DFT results

Tl2MnF6 (P4/nmm); r²SCAN+U; net magnetization: 0.00 μ_B/atom
BaAgO2Cl (Fmmm); r²SCAN+rVV10; E_form: -1.65 eV/atom
Li2Ga2O(BO3)2 (C2); hybrid DFT (HSE06); computed band gap: 5.84 eV
LiMnCrF6 (P42nm); r²SCAN+U; crystallographic density Dx: 3.67 g/cc [measured: LiMnCrF6 (trigonal, P321): density 3.64 g/cm³ (pycnometry)]
Li7V2O2Br9 (C2/m); r²SCAN+U+rVV10; V/N: 19.4 Å3/atom
SrCaZn2Si2 (P-3m1), no spin; DFT (r2SCAN); bulk modulus B: 58 GPa
HoPdBi (F-43m); DFT (PBE); V/N: 25.1 Å3/atom
Mn-Co-Ni-Sn compound Mn4Co4NiSn (R3m); DFT (PBE); crystallographic density Dx: 8.37 g/cc; cohesive energy Ec: 4.39 eV/atom; D(EF): 0.59 per eV per atom
NaNi12B6 (sodium nickel boride) (R-3m); DFT (r2SCAN); E_form: -0.26 eV/atom
CoB2O3F2 (Cmc2_1); r²SCAN+U+rVV10; net magnetization: 0.00 μ_B/atom
Cs-Ni-In compound CsNi3In5 (P6/mmm); DFT (r2SCAN); V/N: 26.3 Å3/atom
Na2S (Pmm2); hybrid DFT (HSE06); computed direct band gap: 2.13 eV
CaLu2O4 (calcium lutetium oxide) (Fd-3m); DD-RSH-CAM with spin-orbit coupling; computed band gap: 7.04 eV
Tl3Hg3ScO3 (thallium mercury scandium oxide) (C2/m); r²SCAN+rVV10; bulk modulus B: 27 GPa
AgAu2In2 (P-3m1); DFT (r2SCAN); E_form: -0.22 eV/atom
Pt-In compound PtIn4 (I4_1/amd); DFT (PBE); V/N: 25.4 Å3/atom
PaO2F (R-3m); hybrid DFT (HSE06); computed direct band gap: 4.58 eV
RuPS (P2_1/c), start: r²SCAN; G0W0 from r²SCAN; smallest direct quasiparticle gap from G0W0 on top of r2SCAN: 1.87 eV; difference between the direct and fundamental band gaps (G0W0 from r2SCAN): 0.11 eV
Sc2Ni6B (scandium nickel boride) (P4/mmm); DFT (r2SCAN); highest magnetic moment on any atom: 0.09 μ_B; magnetic polarization J: 0.04 T; magnitude of the spin polarisation of the Fermi-level density of states: 3 %; energy by which FM order is favored over the best competing order: 0.0 meV per magnetic atom
Na3YbF6 (sodium ytterbium fluoride) (R-3); DFT (r2SCAN); crystallographic density Dx: 4.01 g/cc; E_compound − E_competing phases: 53 meV/atom; cohesive energy Ec: 4.45 eV/atom
huntite-type holmium aluminium borate; DFT (PBE) (remark: 4f moments left out); net magnetization: 0.00 μ_B/atom
TlPaF6 (thallium protactinium fluoride) (P4_2/m); DFT (r2SCAN); V/N: 17.9 Å3/atom
Na2CoH5 (sodium cobalt hydride) (I4mm); DFT (r2SCAN); crystallographic density Dx: 2.15 g/cc; cohesive energy Ec: 2.43 eV/atom
KFe2O4 (potassium iron oxide) (P-1); r²SCAN+U+rVV10; crystallographic density Dx: 3.75 g/cc; E_compound − E_competing phases: 64 meV/atom
Sc4NiSi5 (scandium nickel silicide) (Pmmn); DFT (PBE); net magnetization: 0.00 μ_B/atom
KGeP (P-43m); DFT (r2SCAN); E_form: -0.26 eV/atom
CsMg4P3 (cesium magnesium phosphide) (Amm2); HSEsol; net magnetization: 0.00 μ_B/atom
K2MnO4 (C2/m); r²SCAN+U+rVV10; V/N: 16.1 Å3/atom [measured: K2MnO4 (Pnma): volume 16.65 Å³/atom (diffraction)]
Tl2Mg3Se4 (thallium magnesium selenide) (Ibam); r²SCAN+rVV10; V/N: 27.5 Å3/atom
Fe3Co3Si2 (iron cobalt silicide) (Pn-3m); DFT (r2SCAN); V/N: 10.8 Å3/atom
scandium(III) fluoride (P-3m1); DFT (r2SCAN); E_form: -4.16 eV/atom [measured: ScF3 (Pm-3m): formation enthalpy -4.222 eV/atom (298 K)]
Rb4Cu2Mg5S8 (rubidium copper magnesium sulfide) (P-42m); DFT (r2SCAN); V/N: 24.2 Å3/atom